We ran AM05 on Mn3FePd3Ni [Imm2, No. 44] (under uniaxial strain of -3% in the [100] direction) (remark: not the ground state) and found that its computed energy gap is 0.00 eV.
We ran DFT-PBEsol on Ir2Pd [I4/mmm, No. 139] ((001)-plane biaxial strain: +1.6%) and found that its lowest optical-branch frequency at the BZ center (negative for an imaginary mode) is 129.2 cm-1.
When niobium phosphide (NbP) [I41md, No. 109] is calculated with DFT-PBEsol (remark: without LO-TO splitting), the highest optical phonon frequency at Γ is 390 cm-1. As measured, it has a highest zone-centre phonon of 389.2 cm⁻¹ (non-centrosymmetric body-centred tetragonal (NbAs type), single crystal, 300 K, polarized micro-Raman).
When HfZr2Ti3N6 [C2/m, No. 12] (under biaxial strain of -1.5% in the (001) plane, other dimensions fixed) is calculated with DFT-r2SCAN, the computed energy gap is 0.00 eV.
We ran GLLB-SC on Ge4SSe2Te [Pm, No. 6] and found that its computed lowest direct band-gap energy E_dir is 1.131 eV.
When cubic molybdenum monocarbide [Fm-3m, No. 225] is calculated with CHGNet 0.3.0 (machine-learned potential), the G_VRH is 13.70 GPa, the Young's modulus (Voigt–Reuss–Hill average) is 40.50 GPa, the elastic stiffness constant C11 is 369.7 GPa, the elastic stiffness constant C12 is 289.1 GPa, the elastic stiffness constant C44 is 5.29 GPa and the polycrystalline Poisson's ratio ν (Hill average) is 0.479. In experiments on MoC (phase not stated), the Poisson's ratio is 0.2038 (298 K, sample density 7.60 g/cm3, not fully dense).
When VMoN2 [P-6m2] is calculated with DFT-PBE, the unit-cell parameter a is 2.845 angstrom, the cell length c is 10.77 angstrom, the ρ is 7.694 g/cm3 and the mean nearest-neighbour distance is 2.110 angstrom.
When SnPtTe4 [P-3m1, No. 164] is calculated with r²SCAN+rVV10 (remark: without LO-TO splitting), the highest optical phonon frequency at Γ is 178 cm-1.
We ran WC on TaMoN2 [Imm2, No. 44] and found that its mean density of states in a window of roughly ±0.2 eV centred on EF is 0.352 states/eV per atom and its mean magnitude of the group velocity on the Fermi surface is 4.915 10⁵ m/s.
When Zr2NbN3 [P-3m1, No. 164] is calculated with AM05 (remark: doubtful: it includes the strain energy of another functional's geometry), the formation enthalpy is -1.59 eV per atom.
When WC-type molybdenum mononitride [P-6m2, No. 187] ((0001)-plane biaxial strain: +0.8%) is calculated with DFT-r2SCAN, the (0001) out-of-plane strain is -0.502 %.
We ran DFT-PBEsol on perovskite-type RbNbO3 [Amm2] and found that its mean atomic volume is 13.4 A^3/atom. Experimentally, it has a volume of 13.63 Å³/atom (300 K, diffraction).